{"compound": "Hf3Ti3Mo2Ga4", "space_group": "C2/m", "method": "vdW-DF2", "computed band gap [eV]": 0.0}
{"compound": "PbSnSSe", "space_group": "R3m, rhombohedral", "system": "P = 1 GPa", "method": "r2SCAN", "remark": "doubtful: the gap is so narrow that the bands may be crossed or inverted", "computed band gap [eV]": 0.1}
{"compound": "YPdAl2", "space_group": "Cmcm, orthorhombic", "method": "SCAN+rVV10", "computed band gap [eV]": 0.0}
{"compound": "AuCrS2", "space_group": "R-3m, rhombohedral", "system": "(10-10) in-plane biaxial strain of +2%", "method": "r²SCAN50", "computed band gap [eV]": 4.4}
{"compound": "In4GaAs2Bi3", "space_group": "R3m", "system": "on the lattice of In4GaAs2Sb3", "method": "HISS", "computed band gap [eV]": 0.0}
{"compound": "CdBi2PbO6", "space_group": "R3, rhombohedral", "method": "HSE06", "computed band gap [eV]": 3.0}
{"compound": "Ti2Ag2NiCuZn2", "space_group": "P-4m2, tetragonal", "method": "HSE06", "computed band gap [eV]": 0.0}
{"compound": "In3PAs2", "space_group": "Imm2", "method": "LDA", "computed band gap [eV]": 0.0, "measured": "In3PAs2 (alloy, F-43m): band gap = 0.7 eV (0 K, transmission edge and photoluminescence)"}
{"compound": "Nb5MoCN5", "space_group": "P3m1, trigonal", "method": "HSE06", "computed band gap [eV]": 0.0}
{"compound": "ordered YSc0.5In0.5N2", "space_group": "P4/mmm, tetragonal", "system": "+3% biaxial strain parallel to (001), zero out-of-plane strain", "method": "r2SCAN", "computed band gap [eV]": 0.0}
{"compound": "ZrSn2S5Se", "space_group": "P3m1, trigonal", "system": "with the lattice vectors of TiSn2S5Se", "method": "HSE06+D3(BJ)", "computed band gap [eV]": 0.8}
{"compound": "Y4Te3SeS3", "space_group": "C2, monoclinic", "method": "r2SCAN", "computed band gap [eV]": 1.7}
{"compound": "Sr3Al2As4", "space_group": "C2/c, monoclinic", "method": "HSE06", "computed band gap [eV]": 1.8}
{"compound": "BeCd2STe2", "space_group": "P6_3mc, hexagonal", "method": "HSE06", "computed band gap [eV]": 1.2}
{"compound": "LiScS2", "space_group": "I4_1/amd, tetragonal", "method": "r2SCAN", "computed band gap [eV]": 1.7}
{"compound": "YRhTe", "space_group": "F-43m, cubic", "system": "(111) in-plane biaxial strain of -0.8%", "method": "HSE06", "computed band gap [eV]": 0.9}
{"compound": "YNi2Ge2", "space_group": "I4/mmm, tetragonal", "method": "LAK", "computed band gap [eV]": 0.0}
{"compound": "FeMn4", "space_group": "I4/m, tetragonal", "system": "P = 8 GPa", "method": "HISS", "remark": "doubtful: the run may have ended in a false, metastable or unconverged electronic or spin state", "computed band gap [eV]": 0.0}
{"compound": "K2TeI6", "space_group": "Fm-3m, cubic", "method": "AM05", "computed band gap [eV]": 1.0, "measured": "K2TeI6 (P21/c): optical gap = 1.38 eV (optical)"}
{"compound": "NaCuSe", "space_group": "Cmcm, orthorhombic", "system": "P = 8 GPa", "method": "HSE06", "computed band gap [eV]": 2.3}
{"compound": "Pt3Rh", "space_group": "Pm-3m, cubic", "system": "P = 2 GPa", "method": "SCAN", "computed band gap [eV]": 0.0}
{"compound": "MgMnCr4Se8", "space_group": "F-43m, cubic", "method": "LDA", "computed band gap [eV]": 0.4}
{"compound": "BeO2", "space_group": "Pa-3", "method": "HSE06", "computed band gap [eV]": 6.4}
{"compound": "Y4Fe4BC3", "space_group": "I4mm", "method": "LDA", "computed band gap [eV]": 0.0}
{"compound": "Ag2Si", "space_group": "R-3m, rhombohedral", "method": "AM05", "computed band gap [eV]": 0.0}
{"compound": "TaPt3Zn2", "space_group": "P4/mmm, tetragonal", "system": "with the lattice vectors of VPt3Zn2", "method": "r²SCAN-L", "computed band gap [eV]": 0.0}
{"compound": "CaSc2Rh3", "space_group": "P4/mmm, tetragonal", "method": "HSE12s", "computed band gap [eV]": 0.0}
{"compound": "Ga2AlP2Bi", "space_group": "I-4m2, tetragonal", "method": "GW (G0W0@r²SCAN)", "computed band gap [eV]": 0.7}
{"compound": "ordered Al0.5Ga0.5Sb0.75P0.25", "space_group": "Cmm2, orthorhombic", "method": "optB88-vdW", "remark": "doubtful: the gap is so narrow that the bands may be crossed or inverted", "computed band gap [eV]": 0.1}
{"compound": "N", "space_group": "Cmcm, orthorhombic", "system": "[010] axis strained uniaxially by +3%", "method": "B1WC", "computed band gap [eV]": 9.3, "measured": "N2 (Pa-3): optical gap = 8.5 eV (film, 6 K, VUV absorption)"}
{"compound": "NaPtPS4", "space_group": "I4/mcm, tetragonal", "method": "GLLB-SC", "computed band gap [eV]": 2.6}
{"compound": "SiCl3", "space_group": "R-3, rhombohedral", "system": "P = 4 GPa", "method": "HSE06+D3", "computed band gap [eV]": 6.0}